DFT results

GGA-PBE gives FeCr2C (Pnma) a crystal density of 7.51 g/cm3, an energy relative to the most stable decomposition products of 29 meV per atom, a cohesive energy of 5.31 eV atom⁻¹ and a total density of states (TDOS) at E_F of 0.90 per eV per atom.
HSE gives lithium tetrafluoroaurate (C2/c) a mean atomic volume of 18.7 Å³/atom. In the lab, LiAuF4 (P2/c) shows a volume of 12.87 Å³/atom (diffraction).
GGA-PBE predicts that BeNiTmB (P212121) has a shear elastic modulus of 73.4 GPa and an elastic modulus of 185 GPa.
HSE06+D3 gives SnHfSe2S (Pmn21) a ΔH_f of -1.18 eV atom⁻¹.
GGA-PBE gives CaTaN2 (R-3m) a total magnetic moment per atom of 0.00 μB per atom.
r2SCAN+U gives ReVCl6 (P-31m) a mean atomic volume of 26.2 Å³/atom.
GGA-PBE predicts that HfTa2Ge (I41/amd) has a ΔH_f of -0.38 eV atom⁻¹.
r²SCAN predicts that IrLi4O4 (Pmmm) has a total magnetic moment per atom of 0.00 μB per atom.
r2SCAN+U gives EuMnO2 (P4/mmm) a valence energy difference E(3+) − E(2+) of 0.75 eV per ion and a volumetric shrinkage −ΔV/V on valence change from 2+ to 3+ of 4.9 %.
r2SCAN+rVV10 predicts that RbTaSe3 (P63mc) has a mean atomic volume of 28.7 Å³/atom.
HSE predicts that aluminum metaborate (P21/c) has a calculated band gap of 7.09 eV.
r²SCAN gives FeAlO4H2 (Fdd2) a crystal density of 4.06 g/cm3, an energy relative to the most stable decomposition products of 53 meV per atom and a cohesive energy of 4.96 eV atom⁻¹.